Computed values

Crystal; Space group; Method; High-frequency dielectric constant ε∞; expt.
cristobalite-like BPO4; -; r2SCAN+D3; 2.55; electronic permittivity 2.7 (tetragonal I-4, single crystal, in the basal plane, 300 K, FTIR reflectivity)
monoclinic Sr2YTaO6; P21/c, #14; DFT (LDA); 4.44; -